Simulation summary

When Ba₂PbSnO₆ [Fm3̄m] is calculated with SevenNet-l3i5+D3(BJ) (machine-learned potential), the average volume per atom is 15 Å^3/atom.
We ran GFN1-xTB (tight binding) on ordered Mo₀.₇₅W₀.₂₅Se₂ [Pmm2] and found that its average volume per atom is 20 Å^3/atom.
We ran PET-OMAD-S (machine-learned potential) on ordered W₀.₅Mo₀.₅Si₂ [Cmmm] and found that its average volume per atom is 13 Å^3/atom.
When KAu₃S₂ [C2/m] (under biaxial strain of -0.75% in the (001) plane) is calculated with PET-MAD-S 1.6+D3(BJ) (machine-learned potential) (remark: doubtful: it relaxed to a cell whose proportions differ from the given one's by over 8%), the average volume per atom is 24 Å^3/atom.
When FeCoNi [I4mm] (at p = 12 GPa) is calculated with GGA-PBE, the average volume per atom is 11 Å^3/atom.
When MnP-type tungsten monophosphide [Pnma] (under biaxial strain of +0.75% in the (001) plane) is calculated with GGA-PBE, the average volume per atom is 15 Å^3/atom. When unstrained WP (Pnma) is measured, the volume is 14.39 Å³/atom (diffraction).
We ran PET-OMat-S (machine-learned potential) on Pb3CdTe4 [R-3m] and found that its average volume per atom is 34 Å^3/atom.
When RbNbF₃ [Pm3̄m] (+2.4% axial strain in the [110] direction) is calculated with CHGNet 0.3.0 (machine-learned potential), the average volume per atom is 18 Å^3/atom.
We ran PET-OMat-S (machine-learned potential) on sulphur [Pm3̄m] (+1% axial strain in the [111] direction) and found that its average volume per atom is 17 Å^3/atom. In experiments on unstrained S (Fddd), the volume is 25.76 Å³/atom (298 K, diffraction).
We ran GGA-PBE on Fe2Si [P63/mmc] and found that its average volume per atom is 11 Å^3/atom.
When BeAl₂CSi [P3m1] (at p = 3 GPa) is calculated with GGA-PBE, the average volume per atom is 14 Å^3/atom.
We ran GGA-PBE on willemite-II trisilicon tetranitride and found that its average volume per atom is 10 Å^3/atom. Experiment gives Si3N4 (P63/m) a volume of 10.42 Å³/atom (diffraction).
When B4N3P [Pmm2] is calculated with PBE+D3(BJ), the average volume per atom is 11 Å^3/atom.
When VCuO₂ [P6₃/mmc] (at p = 3 GPa) is calculated with PET-OMat-S (machine-learned potential), the average volume per atom is 12 Å^3/atom.
We ran PBE+U on Li₆Mn₅O₁₀ [P1] and found that its average volume per atom is 10 Å^3/atom.
We ran GGA-PBEsol on PtSi₅C₅Sn [P3m1] (+1.6% axial strain in the [11̄00] direction) and found that its average volume per atom is 12 Å^3/atom.
We ran CHGNet 0.3.0 (machine-learned potential) on L12 Ni₃Fe [Pm3̄m] and found that its average volume per atom is 11 Å^3/atom. As measured, Ni3Fe (Pm-3m) has a volume of 11.14 Å³/atom (diffraction).
When WMoSe4 [Pmma] is calculated with PET-OMAD-S+D3(BJ) (machine-learned potential), the average volume per atom is 19 Å^3/atom.
When Cd2Ge2S3Te [Pmmm] is calculated with SevenNet-l3i5 (machine-learned potential), the average volume per atom is 22 Å^3/atom.
When PbIn9 [C2] is calculated with GGA-PBEsol, the average volume per atom is 26 Å^3/atom.
We ran GGA-PBE on ZrTi2N3 [P-3m1] (+0.75% uniaxial strain along [0001]) and found that its average volume per atom is 10 Å^3/atom.
When CoFe [Cmm2] (under biaxial strain of +4.5% in the (010) plane) is calculated with MEAM (force field), the average volume per atom is 12 Å^3/atom. Experimentally, unstrained CoFe (Pm-3m) has a volume of 11.66 Å³/atom (diffraction).
We ran MACE-MPA-0+D3(BJ) (machine-learned potential) on CdZn₂In₂O₆ [R3m] and found that its average volume per atom is 14 Å^3/atom.
When BiAsO4 [P-4m2] is calculated with PET-OMAD-S (machine-learned potential), the average volume per atom is 13 Å^3/atom. As measured, BiAsO4 (P21/c) has a volume of 13.35 Å³/atom (diffraction).
When marcasite-type ruthenium diantimonide is calculated with TPSS, the average volume per atom is 21 Å^3/atom. In experiments on it, the volume is 21.05 Å³/atom (diffraction).
We ran GGA-PBE on KLaNb₂O₆ [P4/mmm] and found that its average volume per atom is 13 Å^3/atom.
When CrTaC₂ [P4/mmm] is calculated with revPBE, the average volume per atom is 10 Å^3/atom.
When Pb₂Ti₂P₃F₃ [Pmmm] (under biaxial strain of -4.5% in the (001) plane) is calculated with GGA-PBEsol, the average volume per atom is 16 Å^3/atom.
We ran GGA-PBE on ordered Sn₀.₂₅Si₀.₇₅O₂ [P4̄] and found that its average volume per atom is 17 Å^3/atom.
When ordered In₀.₅Ga₀.₂₅Al₀.₂₅P [R3m] (at p = 2 GPa) is calculated with r2SCAN+D3(BJ), the average volume per atom is 22 Å^3/atom.
When WC [F-43m] is calculated with PET-OMAD-S (machine-learned potential), the average volume per atom is 13 Å^3/atom. In experiments on WC (P-6m2), the volume is 10.38 Å³/atom (300 K, diffraction).
We ran GGA-PBEsol on cobalt monoaluminide [R3̄m] and found that its average volume per atom is 12 Å^3/atom.